Computed values

In₂NAs in R3m, substitutional tin on the indium site (Sn_In) (3-fold site), sublattice concentration 1/14
functional: DFT (PBEsol)
lattice constant a: 3.876 Å
lattice constant c: 19.72 Å
mean distance from the doped site to its 3 nearest neighbours: 2.361 Å
change in volume per atom: 0.659 %

InGaSeTe in R3m, substitutional bromine on the selenium site (Br_Se), dopant: Br, 14.3%
functional: PBE+D3(BJ)
lattice constant a: 4.081 Å
mean distance from the doped site to its 3 nearest neighbours: 2.778 Å
change in volume per atom: 1.800 %

intermetallic MgW in Cmmm
functional: DFT (PBE)
lattice constant a: 3.347 Å
lattice constant b: 4.308 Å
lattice constant c: 4.747 Å
density: 10.10 g/cm³
mean distance to the nearest neighbour: 2.728 Å
shortest distance between two atoms: 2.728 Å

titanium tantalum niobium carbide (TiTa₃NbC₅) in R3m, substitutional lead on the tantalum site (Pb_Ta) (site 3 of 3), dopant: Pb, 11.1%
functional: DFT (PBEsol)
lattice constant a: 3.151 Å
lattice constant c: 38.60 Å
mean distance from the doped site to its 6 nearest neighbours: 2.341 Å
change in volume per atom: 2.626 %

Bi₂Sb₂STe₅ in Cm
functional: rVV10
lattice constant a: 7.592 Å
lattice constant b: 4.375 Å
lattice constant c: 20.25 Å

TiPt3Si4 in Pm, Zn substituting for Si (site 2 of 4), 1 in 16
functional: r2SCAN meta-GGA
lattice constant a: 5.567 Å
lattice constant b: 3.568 Å
lattice constant c: 6.178 Å
mean distance from the doped site to its 8 nearest neighbours: 2.666 Å
change in volume per atom: 0.345 %

ordered HgSe₀.₅Te₀.₅ in Pmc2₁
functional: DFT (PBEsol)
lattice constant a: 4.476 Å
lattice constant b: 7.731 Å
lattice constant c: 7.330 Å
density: 7.957 g/cm³
mean distance to the nearest neighbour: 2.706 Å
shortest distance between two atoms: 2.668 Å

ordered Ge₀.₈₇₅Si₀.₁₂₅ in Amm2, substitutional antimony on the silicon site (Sb_Si), sublattice concentration 1/4
functional: DFT (PBEsol)
lattice constant a: 4.085 Å
lattice constant b: 8.026 Å
lattice constant c: 11.29 Å
mean distance from the doped site to its 4 nearest neighbours: 2.651 Å
change in volume per atom: 2.509 %

intermetallic NiCuAl₃ in P-3m1
functional: r2SCAN meta-GGA
lattice constant a: 4.061 Å
lattice constant c: 9.781 Å
density: 4.829 g/cm³
mean distance to the nearest neighbour: 2.407 Å
shortest distance between two atoms: 2.369 Å

LiSbSe₂, substitutional sulfur on the selenium site (S_Se) (6-fold site) in a sheet, sublattice concentration 1/16
functional: DFT (PBEsol)
lattice constant a: 3.959 Å
height between the outermost atoms: 8.700 Å
mean distance from the doped site to its 6 nearest neighbours: 2.696 Å
change in area per atom: -0.189 %

indium gallium aluminum arsenide (InGa₃AlAs₅) in P1
functional: DFT (PBE)
lattice constant a: 4.131 Å
lattice constant b: 5.839 Å
lattice constant c: 10.93 Å

H₂FeSO₅ in C2/c
functional: DFT-LDA
lattice constant a: 6.665 Å
lattice constant b: 7.745 Å
lattice constant c: 7.337 Å
lab value: a = 7.086, b = 7.55 Å (295 K, synchrotron powder X-ray diffraction, on the paper's own axes)

In₆N₅As in R3, substitutional titanium on the indium site (Ti_In) (site 1 of 4), dopant: Ti, 8.33%
functional: r2SCAN meta-GGA
lattice constant a: 6.357 Å
lattice constant c: 17.59 Å
mean distance from the doped site to its 4 nearest neighbours: 1.975 Å
change in volume per atom: -1.314 %

manganese nickel chloride (MnNiCl₄) in Cmmm
functional: DFT (PBE)
lattice constant a: 8.240 Å
lattice constant b: 8.340 Å
lattice constant c: 3.622 Å

HfTi₃C₂N₂ in Pm, substitutional vanadium on the titanium site (site 3 of 3), sublattice concentration 1/12
functional: r2SCAN meta-GGA
lattice constant a: 5.328 Å
lattice constant b: 3.081 Å
lattice constant c: 5.346 Å
mean distance from the doped site to its 6 nearest neighbours: 2.134 Å
change in volume per atom: -0.675 %

BiSb₃S₂Te₄ in P1
functional: DFT-LDA
lattice constant a: 4.148 Å
lattice constant b: 7.163 Å
lattice constant c: 9.975 Å

ordered In₁.₅Ga₀.₅O₃ in R3, substitutional zinc on the indium site (Zn_In) (site 3 of 3), sublattice concentration 1/12
functional: DFT (PBE)
lattice constant a: 5.435 Å
lattice constant c: 14.43 Å
mean distance from the doped site to its 6 nearest neighbours: 2.179 Å
change in volume per atom: -0.853 %

SnSiGe2 in Pmn21
functional: DFT (PBEsol)
lattice constant a: 4.106 Å
lattice constant b: 8.237 Å
lattice constant c: 5.816 Å
density: 4.931 g/cm³
mean distance to the nearest neighbour: 2.449 Å
shortest distance between two atoms other than H: 2.391 Å

B19GeAl4Sb24 in P3m1
functional: DFT (PBEsol)
lattice constant a: 7.570 Å
lattice constant c: 19.12 Å

magnesium cadmium zinc oxide (Mg₂CdZnO₄) in Amm2
functional: DFT (PBE)
lattice constant a: 3.357 Å
lattice constant b: 7.981 Å
lattice constant c: 8.315 Å
density: 4.330 g/cm³
mean distance to the nearest neighbour: 2.005 Å
shortest distance between two atoms: 1.968 Å

intermetallic LaIn₃ in Pm-3m, substitutional antimony on the indium site (Sb_In), dopant: Sb, 8.33%
functional: DFT (PBE)
lattice constant a: 4.800 Å
mean distance from the doped site to its 12 nearest neighbours: 3.405 Å
change in volume per atom: 0.285 %

Al5P4As in R3m
functional: DFT-LDA
lattice constant a: 3.877 Å
lattice constant c: 47.48 Å
density: 2.690 g/cm³
mean distance to the nearest neighbour: 2.363 Å
shortest distance between two atoms: 2.356 Å

Ga₄TeSe₂S in P3m1
functional: PBE+D3(BJ)
lattice constant a: 3.813 Å
lattice constant c: 15.95 Å

lanthanum ruthenium silicide (LaRu₂Si₂) in I4/mmm, substitutional arsenic on the silicon site (As_Si), sublattice concentration 1/10
functional: r2SCAN meta-GGA
lattice constant a: 4.228 Å
lattice constant c: 10.03 Å
mean distance from the doped site to its 4 nearest neighbours: 2.433 Å
change in volume per atom: 0.399 %